crystal & symmetry & system & method & remark & result & lab value \\
\hline
SrCa$_2$Cr$_2$O$_7$ & Cmcm & - & PBE+U & - & net magnetic moment 0.00 μB per atom & - \\
Li2NiIn & F-43m & +2.4% biaxial strain in the (111) plane & PBEsol & - & lattice constant a 6.199 Å; density 5.230 g/cm³; mean distance to the nearest neighbour 2.611 Å; shortest distance from Ni to its first shell of neighbours 2.600 Å; longest distance from Ni to its first shell of neighbours 2.712 Å; strain normal to the (111) plane -0.980 % & - \\
Co$_3$Cu$_2$ & P3m1 & -2% biaxial strain in the (0001) plane & PET-OMat-S (machine-learned potential) & - & energy relative to the unstrained cell 11.28 meV/atom; mean in-plane stress, positive in tension -8.374 GPa & - \\
Ba$_2$ZrPbO$_6$ & I4/m & +0.8% biaxial strain in the (001) plane & MACE-MPA-0 (machine-learned potential) & - & energy relative to the unstrained cell 1.387 meV/atom; mean in-plane stress, positive in tension 1.736 GPa & - \\
V$_2$B$_3$ & Cmcm & - & PBE & - & longest distance from V to its first shell of neighbours 2.361 Å & - \\
Sr$_5$Fe$_2$WO$_{10}$ & I4/mmm & - & PBE+U & - & lattice constant a 5.370 Å; lattice constant c 18.38 Å & - \\
InB$_2$N$_3$ & Fmm2 & - & LDA & doubtful: it includes the strain energy of another functional's geometry & formation energy -0.53 eV per atom & - \\
magnesium iodide & P4$_2$/nmc & - & rVV10 & - & volume 39.8 Å³ per atom & MgI2 (P-3m1): volume = 34.18 Å³/atom (150 K, diffraction) \\